DFT results

LaAgOS in I-4m2 was studied in SevenNet-0 (machine-learned potential), where its mean atomic volume equals 20.1 A^3/atom. As measured, LaAgOS (P4/nmm) has a volume of 18.53 Å³/atom (diffraction).
Within PET-MAD-S 1.6 (machine-learned potential), AuCu3-type ThSn3 in Pm-3m (-2% biaxial strain in the (001) plane) is found to have a mean atomic volume of 25.8 A^3/atom. As measured, unstrained ThSn3 (Pm-3m) has a volume of 26.31 Å³/atom (diffraction).
Sc2ZrAs2Se2 in Pmmm (+4.5% biaxial strain in the (010) plane) was studied in DFT-PBE, where its calculated energy band gap equals 0.00 eV.
Sc2PdIn in F-43m was studied in MACE-MPA-0 (machine-learned potential), where its wavenumber of the lowest-lying optical phonon at the Brillouin zone centre (negative if imaginary) equals 107.5 cm^-1.
Within DFT-PBEsol, Ti2NBr in #187 (biaxially strained by -2% in the (0001) plane) (remark: without LO-TO splitting) is found to have a highest-frequency Γ mode without LO–TO splitting of 469 cm^-1.
Within DFT-r2SCAN, ordered Si1.5Ge0.5C in #8 (biaxially strained by +0.75% in the (001) plane) is found to have a density of states N(E) averaged over approximately EF ± 0.4 eV of 0.105 states/eV per atom, an E_strained − E_unstrained of 0.957 meV atom⁻¹ and an average in-plane stress (tensile positive) of 1.679 GPa.
Within WC, FeMnSr2O6 in #123 (shear strain of +2.25% between the [110] and [001] directions) is found to have a magnetic moment per atom of 0.65 μ_B/atom.
TaTe2 in #166 (+3% axial strain in the [11-20] direction) was studied in DFT (LDA), where its mean atomic volume equals 26.1 A^3/atom. Experiment gives unstrained TaTe2 (C2/m) a volume of 26.32 Å³/atom (diffraction).
Within HSE03, CoF2 in #136 (biaxially strained by +0.8% in the (001) plane) is found to have a largest single-site spin moment (m_max) of 2.788 μB. When unstrained CoF2 (P42/mnm) is measured, the ordered moment is 2.57 μB (for Co, at a low temperature).
Within PBE0, alpha-MgH2 in #136 (under 8 GPa pressure) is found to have a calculated energy band gap of 5.69 eV.
BaCaZr2O6 in P4/mmm (on the lattice of SrCaZr2O6) was studied in WC, where its calculated smallest direct gap equals 3.457 eV.
Within DFT-PBE, ordered Cd0.25Hg0.25Mg0.5Se in #25 (shear strain of +3% between the [010] and [100] directions) is found to have a mean nearest-neighbor separation of 2.623 Å, a minimum first-shell distance around Cd of 2.679 Å and a longest center-to-vertex distance in the Cd coordination polyhedron of 2.680 Å.
Within PBE+U, Eu3Ag6Pb5 in Pmmn is found to have an E_form of -0.24 eV per atom.
Pb3Sn2Si3 in #6 (biaxially strained by -2.4% in the (001) plane) was studied in DFT-PBE, where its mean atomic volume equals 31.1 A^3/atom.
Within DFT-PBEsol, ordered In0.5Al0.5P0.5Sb0.5 in #156 (biaxially strained by +0.75% in the (11-20) plane) is found to have a wavenumber of the lowest-lying optical phonon at the Brillouin zone centre (negative if imaginary) of 46.15 cm^-1.
Within DFT-PBEsol, RuZrSr2O6 in #38 (under 2 GPa pressure) is found to have a lattice parameter along the a axis of 8.046 Å, a cell parameter along the b axis of 5.662 Å, a unit-cell edge length c of 5.644 Å, a density ρ of 5.987 g/cm3 and a mean nearest-neighbor separation of 2.134 Å.
Within DFT-PBEsol, La2O3 in #191 (biaxially strained by -1% in the (0001) plane) is found to have a mean atomic volume of 22.0 A^3/atom. Experimentally, unstrained La2O3 (Ia-3) has a volume of 18.62 Å³/atom (diffraction).
Within DFT-PBEsol, a freestanding sheet of Sn2TiS6 (both in-plane lattice constants changed by -1.5%) is found to have an E_strained − E_unstrained of 5.531 meV atom⁻¹ and an avg. in-plane σ2D (tension > 0) of -1.441 N/m.
ZnHgS2 in P-4m2 (on the lattice of CdHgS2) was studied in DFT-PBEsol, where its calculated smallest direct gap equals 0.213 eV.
Mg3SSeTe in #44 was studied in DFT (LDA), where its E_form equals -1.18 eV per atom.
Within DFT-PBEsol, SnCo2Zr in #225 (using the TiCo2Sn cell parameters) is found to have a density of states N(E) averaged over approximately EF ± 0.2 eV of 0.553 states/eV per atom, an average band velocity magnitude at EF of 2.566 10⁵ m/s, an electron spin polarization in an energy window around EF of -10.82 %, a GH of 105.4 GPa, an E_VRH of 278.5 GPa and a stiffness matrix element C11 of 361.3 GPa.
Within PET-MAD-S 1.6 (machine-learned potential), Sn2Ba2N3F3 in #8 is found to have an E_form of -1.46 eV per atom.
Within PBE+D3(BJ), ordered VSe1.5Te0.5 in #156 is found to have a density of states N(E) averaged over approximately EF ± 0.4 eV of 0.617 states/eV per atom, an electron spin polarization in an energy window around EF of -5.53 % and a largest single-site spin moment (m_max) of 0.751 μB.
CoNi2Si6 in Immm (at 5 GPa) was studied in DFT (LDA), where its density of states N(E) averaged over approximately EF ± 0.2 eV equals 0.138 states/eV per atom.